{"compound": "(001) MnFe₂Ni₃ surface", "space_group": "P2/m, no. 10", "system": "t_film = 18.2 Å", "method": "DFT (PBEsol)", "work function [eV]": 5.02}
{"compound": "(110) rock salt TaC surface", "system": "t_film = 12.6 Å", "method": "r2SCAN+rVV10", "work function [eV]": 4.08, "expt.": "TaC (Fm-3m): work function 3.7 eV (vacuum work function)"}
{"compound": "L12 Fe3Ni", "space_group": "Pm-3m", "system": "(111) surface, 4.1 Å film", "method": "DFT (PBE)", "work function [eV]": 4.70}
{"compound": "(001) W₂MoSi₆ surface", "space_group": "C222, no. 21", "system": "t_film = 19.8 Å", "method": "DFT (r2SCAN)", "work function [eV]": 4.20}
{"compound": "(11-20) ordered Ta₀.₅Nb₀.₅N surface", "space_group": "P-6m2, no. 187", "system": "t_film = 5.9 Å", "method": "DFT (PBE)", "work function [eV]": 3.94}
{"compound": "TiMoTe₄", "space_group": "Pmn2₁, no. 31", "system": "2D sheet, 1 layer thick", "method": "rev-vdW-DF2", "remark": "doubtful", "work function [eV]": 5.18}
{"compound": "rock-salt ScSe", "space_group": "Fm-3m", "system": "(001) surface, 10.8 Å film", "method": "DFT (PBEsol)", "work function [eV]": 3.31}
{"compound": "Nb₂W₂S₄TeSe₃", "system": "2D sheet", "method": "DFT (PBE)", "work function [eV]": 5.71}
{"compound": "(111) body-centered cubic K surface", "system": "t_film = 10.6 Å", "method": "RPBE", "work function [eV]": 2.19, "expt.": "K (bcc, Im-3m): work function 2.24 eV"}
{"compound": "Zr2Fe", "space_group": "I4/mcm", "system": "(101) surface, 6.3 Å film", "method": "DFT (PBEsol)", "work function [eV]": 3.86}
{"compound": "GaTe", "system": "neutral Te antisite on the Ga site in a sheet, 36 atoms per supercell", "method": "r2SCAN+D3(BJ)", "remark": "doubtful", "work function [eV]": 4.95}
{"compound": "(100) AlSnN₂Br surface", "space_group": "I-4m2, no. 119", "system": "t_film = 3.7 Å", "method": "DFT (LDA)", "work function [eV]": 5.28}
{"compound": "hcp Ag", "space_group": "P63/mmc", "system": "(0001) surface, 9.5 Å film", "method": "WC", "remark": "doubtful: the k-mesh, or the interpolation on it, may be too coarse", "work function [eV]": 4.54, "expt.": "Ag (phase not stated): work function 4.26 eV (polycrystal, not well substantiated, photoelectric)"}
{"compound": "(100) OsSb₂ surface", "space_group": "Pnnm, no. 58", "system": "t_film = 8.9 Å", "method": "DFT (r2SCAN)", "work function [eV]": 4.66}
{"compound": "(110) body-centered cubic V surface", "system": "t_film = 12.6 Å", "method": "DFT (r2SCAN)", "work function [eV]": 4.86, "expt.": "V (Im-3m): work function 4.3 eV"}
{"compound": "(001) ReSTe surface", "space_group": "F-43m, no. 216", "system": "t_film = 10.2 Å", "method": "DFT (LDA)", "work function [eV]": 4.88}